When BaHg2ZnTe4 [I-42m] is calculated with HSE06, the computed band-gap energy is 0.00 eV.
When AuAg3Mg4Sb4 [I-4c2] is calculated with HSE06, the computed band-gap energy is 0.11 eV.
When PtLaO [Cmcm] is calculated with LDA, the computed band-gap energy is 0.00 eV.
We ran DD-RSH-CAM with spin-orbit coupling on PaO2Br [Cmcm] and found that its computed band-gap energy is 5.33 eV.
Measurements on TiBaO3 (Pm-3m) find a band gap of 3.41 eV (thermal gap from high-temperature equilibrium conductivity (above 600 C), conductivity minimum vs PO2). When cubic TiBaO3 is calculated with HSE06, the computed band-gap energy is 3.26 eV.
When AlScBe6Ag2O10 [P-3m1] is calculated with r2SCAN, the computed band-gap energy is 2.09 eV.
When RhRu3Nb4Li3Ge4 [P-43m] is calculated with HSE06, the computed band-gap energy is 0.94 eV.
We ran r2SCAN+U on delafossite InCuO2 and found that its computed band-gap energy is 0.95 eV.
As measured, Ta3Ge (phase not stated) has a band gap of 0 eV (a metal, no gap). When alpha-Ta3Ge is calculated with r2SCAN, the computed band-gap energy is 0.00 eV.
We ran HSE06 on Mg2OSe [Pmmn] and found that its computed band-gap energy is 3.57 eV.
We ran HSE06+D3 on Be2Li2S3 [R-3m] and found that its computed band-gap energy is 3.80 eV.
When Sr2Ga2O5 [Pbca] is calculated with G0W0 with spin-orbit coupling, the computed band-gap energy is 5.70 eV.
We ran r2SCAN on Cu3Si [P63/mmc] and found that its computed band-gap energy is 0.00 eV.
When Cs2GeO3 [Cmcm] is calculated with r2SCAN0, the computed band-gap energy is 5.79 eV.
In experiments on MgSiN2 (Pna21), the band gap is 5.6 eV (wurtzite-type superstructure, orthorhombic, powder, X-ray absorption and emission spectroscopy). When orthorhombic MgSiN2 is calculated with HSE06, the computed band-gap energy is 5.53 eV.
When ordered ZnSe0.75S0.25 [P-43m] is calculated with G0W0 with spin-orbit coupling, the computed band-gap energy is 2.79 eV.
In experiments on Sn2S3 (Pnma), the band gap is 1.1 eV (single crystal, XPS and inverse photoemission). When ottemannite Sn2S3 [Pnma] is calculated with DD-r2SCANH with spin-orbit coupling, the computed band-gap energy is 1.38 eV.
When TbB3O6 [Pca21] is calculated with HSE06 (remark: 4f levels left out), the computed band-gap energy is 7.36 eV.
We ran HSE06 on Hf5Zr7N16 [Amm2] and found that its computed band-gap energy is 0.72 eV.
When Ti7La4Pb4O24 [I4/mmm] is calculated with r2SCANh, the computed band-gap energy is 2.67 eV.
Experiment gives TaRbN2 (Pbca) a band gap of 2.5 eV (powder, diffuse reflectance). We ran DD-r2SCANH with spin-orbit coupling on TaRbN2 [Pna21] and found that its computed band-gap energy is 3.82 eV.
We ran r2SCAN+rVV10 on In2SbTe [R-3m] and found that its computed band-gap energy is 0.00 eV.
We ran HSE06 on LuKO2 [R-3m] and found that its computed band-gap energy is 5.38 eV.
We ran r2SCAN+rVV10 on Mn3Y2PbTe14 [P4mm] and found that its computed band-gap energy is 0.00 eV.